Calculated properties

With PBEsol, we obtain for Na3ScAs2 (Cmmm) (at 4 GPa) a V/N of 25.9 Å3/atom. With PET-OMAD-S (machine-learned potential), we obtain for scandium aluminate (R32) (uniaxial [0001] strain of +1.5%) a V/N of 10.1 Å3/atom. In the lab, unstrained ScAlO3 (Pnma) shows a volume of 9.30 Å³/atom (293 K, diffraction). Calculations on WTeMoO$_9$ (P3m1) with PET-MAD-S 1.6 (machine-learned potential) yield a V/N of 13.6 Å3/atom. With PBE, we obtain for ordered Ga$_{0.5}$Al$_{0.5}$P (P3m1) (P = 1 GPa) a conduction-band effective mass of 0.30 m_e.